Simulation summary

Crystal  Space group  Case  Method  Remark  Result  experimental value
Zn$_2$HgSeTe$_2$  P3m1, no. 156  +4.5% biaxial strain in the (10-10) plane  Stillinger-Weber (force field)  -  energy relative to the unstrained cell 29.15 meV/atom; mean in-plane stress, positive in tension 3.644 GPa  -
NiMn$_2$Cs$_3$O$_6$  P1, no. 1  -  DFT (r2SCAN)  -  magnetic moment 0.25 μB per atom  -
SiC  P6$_3$mc, no. 186  -0.8% biaxial strain in the (0001) plane  DFT-PBE  -  calculated band gap 1.93 eV  unstrained SiC (hexagonal, c = 1.5117 nm, P63mc): band gap = 2.86 eV (300 K)
In4GaAlP6  Cm  [100] axis strained uniaxially by -3%  hybrid DFT (HSE06)  -  calculated smallest direct gap 1.925 eV  -
VMoP$_2$Cl$_2$  P$\bar{6}$m2, no. 187  -  LAK  -  calculated band gap 0.00 eV  -
ZrTi4N5  I4/m  -3% uniaxial strain along [100]  DFT-PBEsol  -  calculated band gap 0.00 eV  -
Al$_2$Cu$_2$Pd$_2$Au$_3$  P3m1, no. 156  -  rSCAN  -  density of states within about 0.2 eV of the Fermi level 0.323 states/eV per atom  -
ordered Sn$_{1.5}$Ge$_{1.5}$N$_4$  Pm, no. 6  -1.5% biaxial strain in the (001) plane  DFT-PBEsol  -  energy relative to the unstrained cell 3.822 meV/atom; mean in-plane stress, positive in tension -2.793 GPa  -
AgW$_4$Ta$_3$  Pm, no. 6  at 15 GPa  PET-OMat-S (machine-learned potential)  -  volume 16.0 Å³ per atom  -
Al4PSb3  Pmm2  -  DFT-PBEsol  -  shear modulus (Hill average) 31.86 GPa; Young's modulus (Hill average) 81.18 GPa; Poisson's ratio (Hill average) 0.274; Vickers hardness (empirical estimate) 4.811 GPa; longitudinal speed of sound in a polycrystal 5.122 km/s  -
ZnI$_2$O$_6$  P2$_1$, no. 4  -0.75% biaxial strain in the (001) plane  DFT (r2SCAN)  -  lattice constant a 5.455 Å; lattice constant b 5.081 Å; lattice constant c 9.474 Å; density 5.251 g/cm³; mean distance to the nearest neighbour 1.847 Å; shortest distance from O to its first shell of neighbours 1.819 Å  ZnI2O6 (monoclinic, P21): a = 5.465, b = 10.952, c = 5.129 Å (300 K, c setting, powder XRD, on the paper's own axes); unstrained ZnI2O6 (phase not stated): density = 5.063 g/cm³ (278 K)
RhAl4  R-3m  -  MACE-MPA-0 (machine-learned potential)  -  shear modulus (Hill average) 39.71 GPa; Young's modulus (Hill average) 104.3 GPa; elastic constant C11 146.3 GPa; elastic constant C12 64.41 GPa; elastic constant C13 63.34 GPa; elastic constant C33 163.3 GPa  -
ordered W$_{0.5}$Mo$_{0.5}$Se$_2$  P$\bar{6}$m2, no. 187  -0.8% biaxial strain in the (0001) plane  GFN1-xTB (tight binding)  doubtful: it relaxed to a cell whose proportions differ from the given one's by over 8%  volume 19.1 Å³ per atom  -
ordered HgS$_{0.5}$Se$_{0.5}$  P3m1, no. 156  -2% biaxial strain in the (0001) plane  DFT-PBE  -  lowest optical phonon at the zone centre (negative if imaginary) 20.46 cm⁻¹  -
TiNb$_2$HfO$_8$  Pm, no. 6  at 8 GPa  MACE-MPA-0 (machine-learned potential)  -  volume 11.6 Å³ per atom  -
Ru$_2$PbSrO$_6$  I$\bar{4}$2m, no. 121  +2.4% biaxial strain in the (100) plane, other dimensions held  DFT-PBE  -  density of states within about 0.2 eV of the Fermi level 0.467 states/eV per atom; spin polarisation near the Fermi level -36.45 %; largest spin moment on one atom 1.337 μB; mean in-plane stress, positive in tension 8.002 GPa  -
HfNbO4  P-4m2  -  MACE-MPA-0 (machine-learned potential)  -  volume 11.1 Å³ per atom  -
VTlAg$_2$O$_4$  Pmn2$_1$, no. 31  -  DFT (r2SCAN)  -  largest spin moment on one atom 0.000 μB  -
GdRu2Ge2  I4/mmm  -0.5% biaxial strain in the (001) plane  r²SCAN+rVV10  -  density of states within about 0.2 eV of the Fermi level 0.529 states/eV per atom; spin polarisation near the Fermi level -4.42 %; largest spin moment on one atom 6.832 μB  -
Si$_5$Ge$_7$  Cm, no. 8  at 2 GPa  DFT-PBEsol  -  volume 21.2 Å³ per atom  -
Ga2AlAs3  P3m1  +2% uniaxial strain along [11-20], other dimensions held  hybrid DFT (HSE06)  -  calculated smallest direct gap 1.379 eV  -
Hf2CSi  R-3m  on the lattice of Ta2CSi  DFT-PBE  -  mean distance to the nearest neighbour 2.346 Å; mean distance from the Hf site to its 3 nearest neighbours 2.220 Å  -
IrTaSi$_2$  Pmn2$_1$, no. 31  -1.5% biaxial strain in the (001) plane  PET-OMat-S (machine-learned potential)  -  energy relative to the unstrained cell 7.015 meV/atom; mean in-plane stress, positive in tension -5.262 GPa  -
hexagonal GaP  -  +1.5% biaxial strain in the (0001) plane, other dimensions held  DFT (LDA)  -  electron effective mass 0.17 electron masses  unstrained GaP (zincblende, F-43m): electron mass = 0.35 m_e
ZrAl$_4$C$_4$  P$\bar{3}$m1, no. 164  at 8 GPa  DFT (r2SCAN)  -  calculated band gap 0.00 eV  -
RbFePBr  Cc  -  DFT-PBE  doubtful  density of states within about 0.2 eV of the Fermi level 0.697 states/eV per atom; shear modulus (Hill average) 7.59 GPa; Young's modulus (Hill average) 19.88 GPa; Poisson's ratio (Hill average) 0.309; longitudinal speed of sound in a polycrystal 2.774 km/s; transverse speed of sound in a polycrystal 1.458 km/s  -
PtSeTe  -  sheet, +1% biaxial strain in its plane  LDA (VWN)  -  density of states within about 0.2 eV of the Fermi level 0.309 states/eV per atom  -
Ta$_2$O$_5$  Cmmm, no. 65  -1% biaxial strain in the (100) plane  HSE06@PBE  -  calculated smallest direct gap 4.600 eV  unstrained Ta2O5 (Amm2): band gap = 4.0 eV (powder, diffuse reflectance)
MoNbTa$_2$C$_4$  C2/m, no. 12  -  DFT-PBEsol  -  density of states within about 0.2 eV of the Fermi level 0.320 states/eV per atom  -
CdS  P6$_3$mc, no. 186  on the lattice of CdSe  DFT-PBEsol  without LO-TO splitting  highest zone-center phonon 245 cm⁻¹  CdS (F-43m): highest zone-centre phonon = 246 cm⁻¹ (film, 4.1 nm, 100 K, in situ resonant Raman)
TiO$_2$(B)  C2/m, no. 12  +2.4% biaxial strain in the (010) plane  GFN1-xTB (tight binding)  -  volume 10.9 Å³ per atom  unstrained TiO2 (P42/mnm): volume = 10.39 Å³/atom (300 K, diffraction)
hexagonal TiZnO$_3$  -  -2.4% biaxial strain in the (11-20) plane  MACE-MPA-0 (machine-learned potential)  -  energy relative to the unstrained cell 10.82 meV/atom; mean in-plane stress, positive in tension -6.926 GPa  -